Simulation summary

In experiments on unstrained KAgC2 (P4/mmm), the highest zone-centre phonon is 1963 cm⁻¹ (Raman). HISS gives KAgC2 (P4/mmm) (-2.25% biaxial strain in the (110) plane) (remark: without LO-TO splitting) a highest-frequency Γ mode without LO–TO splitting of 2175 cm^-1.

DFT-r2SCAN gives AlB$_{5}$N$_{6}$ (P3m1, no. 156) (remark: without LO-TO splitting) a highest-frequency Γ mode without LO–TO splitting of 1267 cm^-1.